First-principles data

ordered Cd<sub>0.25</sub>Mg<sub>0.75</sub>O (#166) was studied in MS-PBEl, where its computed minimum vertical band gap equals 2.743 eV. Within DD-r2SCANH, SrO<sub>2</sub> (#62) (at 10 GPa) is found to have a computed minimum vertical band gap of 7.689 eV. Ca<sub>3</sub>MgMo<sub>4</sub>O<sub>16</sub> (#5) was studied in DFT-HSE06, where its computed minimum vertical band gap equals 4.206 eV. Within M05-2X, Ag<sub>2</sub>MoTe<sub>4</sub> (#121) is found to have a computed minimum vertical band gap of 2.943 eV. ordered In<sub>0.5</sub>Al<sub>0.5</sub>N (#12) was studied in DFT-r2SCAN, where its computed minimum vertical band gap equals 2.508 eV. Experimentally, In0.5Al0.5N (alloy, wurtzite, P63mc) has an optical gap of 2.56 eV (film, sputtered on sapphire, degenerate n-type 10^20-10^21 cm-3, Burstein-Moss shifted). Within DFT-HSE06, ordered Sn<sub>0.2</sub>Si<sub>0.8</sub> (#119) is found to have a computed minimum vertical band gap of 0.841 eV. Within DFT-PBEsol, Sr<sub>3</sub>NbN<sub>3</sub> (#63) is found to have a computed minimum vertical band gap of 1.198 eV. Se (C2/c) (at 4 GPa) was studied in HSE06+D3(BJ), where its computed minimum vertical band gap equals 1.049 eV. Experiment gives Se (P3221) at ambient pressure a smallest direct gap of 1.95 eV (at an unstated temperature). HgIn<sub>4</sub>P<sub>4</sub>Se (#160) (on the lattice of HgIn4P4S) was studied in TPSS, where its computed minimum vertical band gap equals 0.483 eV. ordered YGa<sub>2</sub>Sc<sub>0.5</sub>Al<sub>0.5</sub>N<sub>4</sub> (#38) was studied in r2SCAN50, where its computed minimum vertical band gap equals 5.809 eV and its median photon energy of the optical transitions equals 10.35 eV. Within rev-vdW-DF2, GeS<sub>3</sub> (#11) (on the lattice of GeSe3) (remark: doubtful) is found to have a computed minimum vertical band gap of 0.449 eV. Within HSE06+D3(BJ), PAt<sub>3</sub> (#148) (-0.75% biaxial strain in the (0001) plane) is found to have a computed minimum vertical band gap of 2.271 eV and a hole effective mass m<sub>h</sub>* harmonically averaged over directions of 0.894 m_e. C8H6BrN3O2 (P-1) (at 1 GPa) was studied in r2SCAN0, where its computed minimum vertical band gap equals 4.834 eV. AgCd2GaSe4 (Cm) (+2% biaxial strain in the (010) plane, other dimensions held) was studied in r2SCANh, where its computed minimum vertical band gap equals 0.542 eV. Experimentally, unstrained AgCd2GaSe4 (Pmn21) has a band gap of 1.7 eV (293 K, optical absorption edge). Within DFT-r2SCAN, ordered GaP<sub>0.6</sub>As<sub>0.4</sub> (#5) is found to have a computed minimum vertical band gap of 1.759 eV. In the lab, GaP0.6As0.4 (alloy, F-43m) shows a smallest direct gap of 2.16 eV (polycrystal, 1e+17 carriers per cm³, 300 K, electroreflectance). InGa<sub>5</sub>P<sub>2</sub>Sb<sub>4</sub> (#156) (+1.5% biaxial strain in the (0001) plane) was studied in r2SCAN50 (remark: doubtful), where its computed minimum vertical band gap equals 0.728 eV. Within PBE0, PoBiBr (#156) (+2% uniaxial strain along [11-20]) is found to have a computed minimum vertical band gap of 1.661 eV and a median photon energy of the optical transitions of 4.138 eV. LiSb3O4Br2 (Amm2) was studied in DFT-r2SCAN, where its computed minimum vertical band gap equals 2.956 eV. Within B3PW91, orthorhombic Bi<sub>2</sub>S<sub>3</sub> (at 6 GPa) is found to have a computed minimum vertical band gap of 2.114 eV. Experiment gives Bi2S3 (Pnma) a smallest direct gap of 1.7 eV (electrodeposited film). Within GW (G₀W₀@r2SCAN), ordered Mg<sub>0.5</sub>Cd<sub>0.25</sub>Zn<sub>0.25</sub>S (#156) (+1.2% biaxial strain in the (0001) plane) is found to have a computed minimum vertical band gap of 3.338 eV. Within DFT-PBEsol, chalcopyrite AgInS2 (I-42d) is found to have a computed minimum vertical band gap of 0.250 eV. When it is measured, the band gap is 1.9 eV (chalcopyrite, direct, at unspecified low temperature, electroreflectance). Within r2SCAN+D3(BJ), AsFBr<sub>2</sub> (#8) is found to have a computed minimum vertical band gap of 3.922 eV. zinc-blende CdS (#216) (+0.75% shear strain between [110] and [001]) was studied in DD-RSH-CAM, where its computed minimum vertical band gap equals 2.583 eV. In the lab, unstrained CdS (zincblende, F-43m) shows a band gap of 2.4 eV (300 K, direct). Within DFT-HSE06, Tl<sub>3</sub>AsSeS<sub>2</sub> (#8) is found to have a computed minimum vertical band gap of 1.464 eV.